Simulation summary

Compound	Symmetry	System	Theory	Calculated lowest direct band-gap energy E_dir [eV]	expt.
WMoS₄	P6̄m2	-	r²SCAN+D3(BJ)	1.581	Mo0.5W0.5S2 (alloy, 2H, P63/mmc): smallest direct gap = 1.94 eV (80 K, reflectance spectroscopy)
Sr₂HfSnO₆	I4/m	-	B3LYP	5.924	-
cubic strontium chloride	-	(001)-plane biaxial strain: -1%	GW (G0W0@PBE)	7.892	unstrained SrCl2 (Fm-3m): band gap = 7.5 eV (Cl K and L2)
TiSiC₂	P6₃mc	shear strain of +1.12% between the [11̄00] and [0001] directions	PBE	1.025	-
Ga₅PAs₄	I4̄	(001)-plane biaxial strain: -0.75%	mBJ	1.532	GaP0.2As0.8 (alloy, F-43m): band gap = 1.67 eV (polycrystal, 1e+17 carriers per cm³, 300 K, direct, electroreflectance)
potassium niobate	Pm3̄m	-2.25% biaxial (110) strain at constant perpendicular cell length	HSE06@PBE	4.005	-
Cd₂Sn₂S₃Se	P1	using the Pb₂Sn₂S₃Se cell parameters	HSE06@PBE	1.348	-
lead metastannate	P4mm	-	GW (G0W0@PBE)	3.588	PbSnO3 (Fd-3m): band gap = 2.8 eV (powder, UV-vis diffuse reflectance)
lanthanum niobate	P4̄m2	using the YNbO₄ cell parameters	HSE06+D3(BJ)	2.672	unstrained LaNbO4 (monoclinic fergusonite, C2/c): band gap = 4.35 eV (powder, UV-vis diffuse reflectance)
SnPS₃	Pc	-	vdW-DF2	2.189	-
C40 CrSi2	P6222	-	HSE06	1.471	smallest direct gap = 0.67 eV (optical absorption)
Lu₃GaO₆	R3	using the In₃GaO₆ cell parameters	HSE06	5.913	-